We ran PET-MAD-S 1.6+D3(BJ) (machine-learned potential) on CsHg2TlTe4 [I222] and found that its volume is 40.4 Å³/atom. When Cu₃Ta [P4/mmm] is calculated with HSE, the density of states within about 0.4 eV of the Fermi level is 0.484 states/eV per atom. We ran r²SCAN on the (11-20) surface of MgHgS2 [R-3m] (7.9 Å film) and found that its ionization energy is 6.31 eV. We ran r²SCAN on the (110) surface of Au3Ag2 [I4/mmm] (4.0 Å film) and found that its density of states within about 0.2 eV of the Fermi level is 0.220 states/eV per atom. We ran GGA-PBEsol on Zn₃Ca₅ [Fmmm] and found that its density of states within about 0.4 eV of the Fermi level is 0.904 states/eV per atom. When Ge incorporated on the N sublattice (Ge(N)) in Al₃NP₂ [Imm2] (1 in 9) is calculated with DFT-LDA (remark: doubtful: it includes the strain energy of another functional's geometry), the substitution energy is 4.45 eV. We ran r²SCAN on RuCaSrH₆ [F4̄3m] and found that its bulk modulus is 56 GPa. When the (010) surface of IrPdSi2 [Pmc21] (12.1 Å film) is calculated with GGA-PBEsol (remark: doubtful), the work function is 4.39 eV. We ran GGA-PBEsol on La3Pd2Ag [R-3c] (remark: without LO-TO splitting) and found that its top optical phonon is 151 cm-1. When SnRbKI₆ [Pc] is calculated with MACE-MPA-0 (machine-learned potential), the energy of formation is -1.03 eV/atom. When Ca incorporated on the Cu sublattice (Ca(Cu)) (site 1 of 5) in WCu₂O₄ [P1̄] (1 in 8) is calculated with DD-r2SCANH (remark: doubtful: the result may have an error that comes from the set-up or the analysis), the largest spin moment on one atom is 0.338 μB. We ran HISS on TiV3O8 [Pm] and found that its theoretical gap between filled and empty levels is 3.555 eV and its largest spin moment on one atom is 0.822 μB. We ran sX-LDA on Al₅RhZr [P4/mmm] and found that its density of states within about 0.4 eV of the Fermi level is 0.278 states/eV per atom. When Sn₃CuAu₂ [P6₃22] is calculated with PET-MAD-S 1.6 (machine-learned potential), the energy of formation is -0.07 eV/atom. We ran DD-PBE0 on Pt incorporated on the vanadium sublattice (Pt(V)) in B-vanadium pentoxide [C2/c] (25% Pt) and found that its theoretical widest gap near the Fermi level is 0.859 eV, its net spin moment of the cell is 0.996 μB and its largest spin moment on one atom is 0.410 μB. As measured, undoped V2O5 (orthorhombic layered (Pmmn)) has an optical gap of 2.3 eV (single crystal, 300 K, transmission EELS). We ran SOGGA on N incorporated on the O sublattice (N(O)) in Eu₂OI₂ [Ibam] (1 in 6) (remark: doubtful: it includes the strain energy of another functional's geometry) and found that its substitution energy is 3.28 eV. We ran HSE on Si incorporated on the Ge sublattice (Si(Ge)) (site 5 of 5) in Sn₆CGe₅ [P1] (1 in 10) and found that its substitution energy is 0.19 eV. We ran BEEF-vdW on Sn₄WMoNb₁₀ [I4̄2m] (remark: doubtful: it includes the strain energy of another functional's geometry) and found that its energy of formation is -0.12 eV/atom. When neutral antisite Cd on the Hg sublattice (Cd(Hg)) (site 2 of 3) in Hg₃Cd₂STe₄ [Cm] (30-atom cell) is calculated with r²SCAN, the mean outward shift of the defect site's first shell of neighbours is -0.006 Å and the largest shift of a host atom is 0.011 Å. We ran r²SCAN on Ta incorporated on the Cd sublattice (Ta(Cd)) in Cd₂GeAs₄ [Pnma] (1 in 8) (remark: doubtful) and found that its substitution energy is 1.70 eV. When Zr2Ti2CrN5 [I4/mmm] is calculated with PBEsol+DMFT, the largest lasting moment of a d shell in the paramagnet is 2.968 μB and the largest instantaneous moment of a d shell is 3.240 μB. We ran HISS on the (11-20) surface of K2AgCoH6 [P-3m1] (11.2 Å film) and found that its electron affinity is 1.52 eV. When a neutral Au vacancy defect (Vac(Au)) (site 3 of 5) in AlAgAu₁₄ [P4/mmm] (32-atom cell) is calculated with r²SCAN, the density of states within about 0.4 eV of the Fermi level is 0.279 states/eV per atom. When a VTi₃O₈(001) slab [Immm] (9.7 Å film) is calculated with PET-OMat-S (machine-learned potential), the surface energy is 0.55 J/m2. When the (010) surface of SrLaO4 [Cm] (8.1 Å film) is calculated with r²SCAN, the theoretical band gap is 0.00 eV. We ran r²SCAN on a neutral Si vacancy defect (Vac(Si)) in ZnLaSi [I4₁md] (30-atom cell, from the pure elements) and found that its defect formation energy is 2.31 eV. We ran HSE03 on Bi₂CaO₄ [C2/m] and found that its theoretical smallest direct gap is 2.988 eV. When a Rh₄CrTi₅(110) slab [P4/mmm] (4.2 Å film) is calculated with HSE, the work function is 4.11 eV. When an Y₆CSe₃S₂(010) slab [C2/m] (17.4 Å film) is calculated with BEEF-vdW (remark: doubtful: it includes the strain energy of another functional's geometry), the surface energy is 0.93 J/m2. We ran BEEF-vdW on a neutral Ta vacancy in TaW2Mo [Imm2] (36-atom cell, from the pure elements) (remark: doubtful: it includes the strain energy of another functional's geometry) and found that its defect formation energy is 4.56 eV. When the (100) surface of TiRhSi [Pnma] (12.4 Å film) is calculated with rev-vdW-DF2 (remark: doubtful: it includes the strain energy of another functional's geometry), the surface energy is 2.65 J/m2. We ran r²SCAN on Ge incorporated on the C sublattice (Ge(C)) in vanadium aluminum carbide MAX phase (1 in 8) and found that its density of states within about 0.4 eV of the Fermi level is 0.598 states/eV per atom.